compound  symmetry  case  method  remark  result  measured
Bi4TeS3Se2  P2/m  -  MACE-MPA-0+D3(BJ) (machine-learned potential)  -  bulk modulus 37 GPa  -
cubic vacancy-ordered double perovskite Rb2SnI6  -  -  LDA  -  highest zone-centre vibration of the computed cell 173.9 cm⁻¹  -
(001) GeSi2 surface  C2/c, #15  slab thickness 9.7 Å, H-passivated  PBE  -  surface energy relative to the bulk and H2 molecules 0.155 J/m²  -
(110) zincblende InP surface  -  film thickness 6.2 Å  PBE0@PBE  -  electron affinity 4.13 eV  electron affinity = 4.4 eV ((110) face, derived from the photoelectric threshold)
Hf6W6BiSb3  R3, #146  -  PBE  -  density 14.92 g/cm³; mean distance to the nearest neighbour 2.739 Å; lattice constant a 7.539 Å; lattice constant c 18.64 Å; mean distance from Sb to its 12 nearest neighbours 2.977 Å; mean distance from Bi to its 12 nearest neighbours 3.029 Å  -
BiSbSe2Te  C2/m, #12  2D slab, 1-layer  PBE+D3(BJ)  -  calculated band gap 0.93 eV  bulk BiSbSe2Te (tetradymite solid solution, R-3m): band gap = 0.3 eV (77 K, scanning tunneling spectroscopy)
(110) FeNiP4 surface  P2/m, #10  film thickness 7.5 Å  LDA  doubtful  calculated band gap 0.00 eV  -
ScInGaN3  P3m1, #156  neutral In-on-Ga antisite defect, 24-site supercell, all Δμ = 0 relative to the elemental phases  SevenNet-0 (machine-learned potential)  -  formation energy 0.81 eV  -
MgZnO2  P4/mmm, #123  -  r²SCAN  -  calculated band gap 2.31 eV  MgZnO2 (alloy, P63mc): band gap = 4.5 eV (film)
Na4CuPdF8  P-1  -  r²SCAN  -  highest zone-centre vibration of the computed cell 542.6 cm⁻¹; largest spin moment on one atom 0.763 μB  -
HgCdSe2  P3m1  (11-20) surface, 8.8 Å film  PBE  -  surface energy 0.16 J/m²  -
Bi2IBr  C2/m, #12  -  PBE+D3(BJ)  doubtful: the cell and its end members may not have kept one structure  energy of mixing from BiI and BiBr in the C2/m structure 2.747 meV/atom  -